Calculated properties

Crystal, Space group, experiment, Theory, Volume [Å3/atom]
LiPd₄Sb₃Sr₂, "P4̄m2, No. 115", -, DFT (r2SCAN), 22.4
BiMg₂O₆P, "Cmcm, No. 63", BiMg2O6P (Pnma): volume 12.25 Å³/atom (diffraction), SOGGA11, 13.6
BRh₄Sc₂Zn₂, "I4/mmm, No. 139", -, DFT (PBEsol), 13.9
ZrCu2In, Fm-3m, volume 16.15 Å³/atom (diffraction), MACE-MPA-0 (machine-learned potential), 16.7
Cu2SnBi, P-3m1, -, DFT (PBEsol), 19.6
Ag₂CaF₈Ge, "Cmmm, No. 65", -, DFT (PBEsol), 15.6
ordered Ge₀.₈Si₀.₂, "C2/m, No. 12", -, DFT (PBEsol), 22.3
CdCu₂O₄Si, "Pmn2₁, No. 31", -, SevenNet-0 (machine-learned potential), 12.4